PBE+D3(BJ) gives hexagonal ZrMoS4 [P-6m2] (remark: without LO-TO splitting) a highest zone-center phonon frequency of 426 cm-1.
RPBE gives Ge2ZrTiO6 [P4mm] a calculated smallest direct gap of 2.430 eV.
r²SCAN gives orthorhombic HfTiO4 [Pmmm] a hole mass (harmonic mean over directions) of 2.142 m_e.
PET-OMat-S (machine-learned potential) gives monoclinic ZrPdTe2S2 [P2/m] a shear modulus (Hill average) of 19.13 GPa, a Young's modulus (Hill average) of 48.42 GPa, a Poisson's ratio (Hill average) of 0.266, a longitudinal speed of sound in a polycrystal of 3.187 km/s, a transverse speed of sound in a polycrystal of 1.800 km/s and an elastic Debye temperature of 206.0 K.
vdW-DF-cx predicts that Al4In7GaN12 [P3m1] (remark: doubtful: it includes the strain energy of another functional's geometry) has a formation energy of -0.59 eV/atom.
HSE06 predicts that a two-dimensional crystal of GaBCO (remark: doubtful) has an electron affinity of 4.13 eV.
PBEsol predicts that a sheet of SnPt2S6 has an electron affinity of 4.67 eV.
PBEsol predicts that SiZr2TiO8 [I-4] (remark: doubtful) has a hole mass (harmonic mean over directions) of 2.304 m_e.
SCAN predicts that tetragonal MoO2 has a density of states within about 0.2 eV of the Fermi level of 0.197 states/eV per atom, a spin polarisation near the Fermi level of 100 % and a largest spin moment on one atom of 1.854 μB.
PBE+U gives rhombohedral ScCuO2 a mean electron effective mass of 0.67 m_e.
When SiO2 (amorphous) is measured, the electron mass is 0.5 m_e (film, tunnelling effective mass, thermally grown thin oxide, Fowler-Nordheim tunnelling). PW91 predicts that orthorhombic SiO2 [Pna21] has a mean electron effective mass of 0.73 m_e.
Measurements on Li3Cu2SbO6 (C2/m) find a = 5.471, b = 8.696, c = 5.364 Å (10 K, neutron powder diffraction, on the paper's own axes). LDA predicts that monoclinic Li3Cu2SbO6 [C2/m] has a density of 5.427 g/cm³, a mean distance to the nearest neighbour of 1.987 Å, a lattice constant a of 5.434 Å, a lattice constant b of 8.627 Å, a lattice constant c of 5.279 Å and a β of the conventional cell of 115.3 °.
LDA gives trigonal Cr2Nb2C3Si [P3m1] (+1% biaxial (0001) strain at constant perpendicular cell length) a mean distance to the nearest neighbour of 2.142 Å, a shortest distance from Si to its first shell of neighbours of 2.521 Å and a longest distance from Si to its first shell of neighbours of 3.193 Å.
r2SCAN+rVV10 gives Pb2Ga2Te5 [Cm] a density of states within about 0.2 eV of the Fermi level of 0.117 states/eV per atom.
PBE predicts that rhombohedral MgB2HfO6 [R-3] (remark: doubtful) has a mean electron effective mass of 2.13 m_e.
PBEsol predicts that rhombohedral Be3MnAu3Li [R3] has a net magnetic moment of 0.00 μB/atom.
HSEsol gives tetragonal KGaSe2 [I-42d] a calculated band gap of 2.65 eV.
PBE+D4 predicts that rhombohedral BaMgSe2 [R-3m] (at 2 gigapascals) (remark: doubtful; without LO-TO splitting) has a highest zone-center phonon frequency of 334 cm-1.
As measured, NiSi (Pnma) has a highest zone-centre phonon of 398 cm⁻¹ (film, Raman scattering at room temperature). SevenNet-l3i5 (machine-learned potential) gives cubic NiSi [Pm-3m] (in the NiAl lattice) (remark: without LO-TO splitting) a highest zone-center phonon frequency of 147 cm-1.
LDA gives a sheet of Bi2In2As3Br3 (remark: doubtful) an ionization energy of 5.61 eV.
rev-vdW-DF2 predicts that monoclinic Pb8S3Se5 [Pm] (+1.6% biaxial (001) strain at constant perpendicular cell length) has a mean distance to the nearest neighbour of 2.992 Å, a shortest distance from Pb to its first shell of neighbours of 2.928 Å and a longest distance from Pb to its first shell of neighbours of 3.280 Å.
MACE-MPA-0 (machine-learned potential) gives cubic SrHfO3 a lowest optical phonon at the zone centre (negative if imaginary) of -33.09 cm⁻¹.
PBEsol predicts that ZnGaPS [R3m] (-1.5% biaxial strain in the (0001) plane) has a lattice constant a of 3.761 Å, a lattice constant c of 18.90 Å, a density of 4.264 g/cm³, a mean distance to the nearest neighbour of 2.318 Å, a shortest distance from S to its first shell of neighbours of 2.336 Å and a longest distance from S to its first shell of neighbours of 2.336 Å.
PBE predicts that cubic TiSiO4 [F-43m] has a mean electron effective mass of 3.82 m_e.
PBE+D3(BJ) predicts that monoclinic HgAsSe3 [C2/m] has a volume of 25.8 Å³/atom.
MACE-MPA-0 (machine-learned potential) gives rhombohedral CdGeN2 [R3m] a bulk modulus of 116 GPa.
LDA predicts that a two-dimensional crystal of C (biaxially strained in plane by +1.2%) has an energy relative to the unstrained cell of 9.547 meV/atom and a mean in-plane stress, positive in tension of 4.670 N/m.
r2SCAN+rVV10 predicts that rhombohedral GeBiSbTe4 [R-3m] (+1% [1-100] uniaxial strain) has a hole mass (harmonic mean over directions) of 0.081 m_e.
LDA gives ScGe2SbTe5 [P3m1] (remark: doubtful) a mean electron effective mass of 0.26 m_e.
PBE predicts that trigonal Cd3BeSe3Te [P3m1] has a mean electron effective mass of 0.10 m_e.
rigid-ion Morse (force field) predicts that monoclinic SnGeSi2O8 [Pm] (+2.4% [001] uniaxial strain) has an energy relative to the unstrained cell of 5.301 meV/atom and a uniaxial stress, positive in tension of 7.434 GPa.
HSE06 gives trigonal YAlN2 [P-3m1] (remark: doubtful: the step to a band edge, which was taken from another method's bands, may not hold here) a calculated band gap of 0.97 eV.